Calculated properties

## TiHfSi4 (F222, #22), -2.4% biaxial strain in the (001) plane
PBEsol results
remark: doubtful
elastic strain energy: 20.23 meV per atom

## La2AsTe (Cmme)
PBEsol results
remark: without LO-TO splitting
ω_max(Γ): 175 cm^-1

## Ge2Ga2S5 (P-3m1, #164), -1.2% biaxial strain in the (0001) plane
r2SCAN+rVV10 results
(0001) out-of-plane strain: 0.967 %

## ZnGeN2 (R-3m)
PBEsol results
volume per atom: 13.0 Å³ per atom
observed: ZnGeN2 (Pna21): volume = 11.40 Å³/atom (diffraction)

## Pt3Ta (Pm-3m, #221), -1% biaxial strain in the (110) plane
HSE06 results
DOS near EF (about ±0.2 eV): 0.873 states/eV per atom
mean Fermi speed: 3.500 10⁵ m/s

## CS2 (P42/mnm)
TASK results
remark: doubtful
hole effective mass (harmonic mean over directions): 1.379 m0

## RhAuCs2Cl6 (Fm-3m, #225)
HSE06 results
computed minimum direct band gap: 1.679 eV

## chalcopyrite AgAlSe2 (I-42d), -1% uniaxial strain along [001]
WC results
computed minimum direct band gap: 1.041 eV
observed: unstrained AgAlSe2 (I-42d): band gap = 2.7 eV (powder, diffuse reflectance)

## Ge2Te5 (C2/m, #12), +3.6% shear strain between [100] and [010]
r2SCAN results
elastic strain energy: 1.800 meV per atom
stress in shear: 0.472 GPa

## BaSbAs2 (C2/m, #12)
SG4 results
enthalpy of formation: -0.61 eV per atom

## SnSe (tin selenide) (P63/mmc, #194)
r2SCAN+rVV10 results
polycrystalline longitudinal sound velocity: 3.645 km s⁻¹
aggregate shear-wave velocity VS: 1.933 km s⁻¹
Debye temperature ΘD from the average sound velocity: 213.9 K
observed: SnSe (Pnma): longitudinal speed of sound = 2730 m/s (ultrasonic pulse echo), transverse speed of sound = 1250 m/s (ultrasonic pulse echo), Debye temperature = 189 K (polycrystal, calorimetric, T^3 term of the low-temperature heat capacity)

## Pd2Si3 (P63/mmc, #194)
MS0 results
enthalpy of formation: -0.21 eV per atom

## NiCuO2 (Pmmm, #47), +1% uniaxial strain along [010]
r2SCAN results
cell parameter a: 2.795 angstrom
length of lattice vector b: 2.899 angstrom
lattice parameter c: 15.13 angstrom
mass density: 6.266 g/cc
mean nearest-neighbor separation: 1.890 angstrom
shortest Ni–neighbor distance in the first coordination shell: 1.862 angstrom

## TlGeTe3 (P21/m, #11), at 1 GPa
OFR2 results
remark: doubtful: the cells may differ in a second way, such as a distortion that only some of them made, so their differences needn't come from the stated change
DOS near EF (about ±0.2 eV): 0.412 states/eV per atom

## CdMg2As2O8 (P-1, #2)
PBEsol results
volume per atom: 12.9 Å³ per atom

## CdPt2Fe (P4/mmm, #123)
PBEsol results
lowest zone-center optical phonon frequency (negative if imaginary): 81.97 cm^-1